Simulation summary

## hexagonal PdAu3 (P63/mmc, #194)
DFT-HSE06 results
remark: doubtful: it includes the strain energy of another functional's geometry
E_form: -0.10 eV/atom
experimental value: PdAu3 (alloy, Fm-3m): formation enthalpy -0.082 eV/atom (298 K, direct reaction calorimetry)